compound	symmetry	case	method	remark	result	experimental value
VZrHf2N4	#156	-	DFT-PBEsol	-	average DOS within approximately ±0.2 eV of the Fermi level 0.499 states/eV per atom; arithmetic mean of the Voigt and Reuss shear moduli 143.2 GPa; Hill-averaged Young's modulus 366.7 GPa; elastic constant C11 498.6 GPa; elastic constant C12 157.3 GPa; elastic constant C13 160.2 GPa	-
Mn2BaSb2	#139	+3% axial strain in the [100] direction	HSE12s	not the ground state	average DOS within approximately ±0.2 eV of the Fermi level 0.097 states/eV per atom; near-EF spin polarization -22.75 %; largest local spin magnetic moment μ_spin 4.738 μ_B	Mn2BaSb2 (I4/mmm): ordered moment 3.83 μB (for Mn, at 6 K, by neutron diffraction, on a single crystal)
NiRu3Mo2	#187	-	DFT (r2SCAN)	-	average DOS within approximately ±0.2 eV of the Fermi level 0.975 states/eV per atom; near-EF spin polarization -15.71 %; largest local spin magnetic moment μ_spin 0.642 μ_B	-
AlWNb	#107	fixed VWAl cell	rev-vdW-DF2	-	average DOS within approximately ±0.2 eV of the Fermi level 0.526 states/eV per atom; average Fermi velocity 4.142 10⁵ m/s	-
NiFe2Mn2	#107	-	DFT (r2SCAN)	-	average DOS within approximately ±0.2 eV of the Fermi level 0.587 states/eV per atom; near-EF spin polarization -52.27 %; largest local spin magnetic moment μ_spin 3.854 μ_B	-
Ti4C2GeAl	#187	-	DFT (r2SCAN)	-	average DOS within approximately ±0.2 eV of the Fermi level 0.373 states/eV per atom	-
Ta2Pd3Ag	P4mm	-	LAK	-	average DOS within approximately ±0.2 eV of the Fermi level 0.551 states/eV per atom	-
B2 ZnMn	#221	-	DFT-PBEsol	-	average DOS within approximately ±0.2 eV of the Fermi level 0.563 states/eV per atom; average Fermi velocity 2.927 10⁵ m/s; near-EF spin polarization -50.23 %; largest local spin magnetic moment μ_spin 2.790 μ_B	Mn0.50Zn0.50 (alloy, β1, CsCl type, Pm-3m): ordered moment 3.4 μB (for Mn, canted, total Mn moment, neutron diffraction)
rock-salt GaP	Fm-3m	-	r2SCAN+rVV10	-	average DOS within approximately ±0.2 eV of the Fermi level 0.503 states/eV per atom; average Fermi velocity 8.140 10⁵ m/s	-
Al8In	I4/mmm	-	WC	doubtful	average DOS within approximately ±0.2 eV of the Fermi level 0.386 states/eV per atom	-
SnRh3	#194	-	AM05	-	average DOS within approximately ±0.2 eV of the Fermi level 0.822 states/eV per atom	-
Ir2Ti2Ca	#139	-	WC	-	average DOS within approximately ±0.2 eV of the Fermi level 0.834 states/eV per atom	-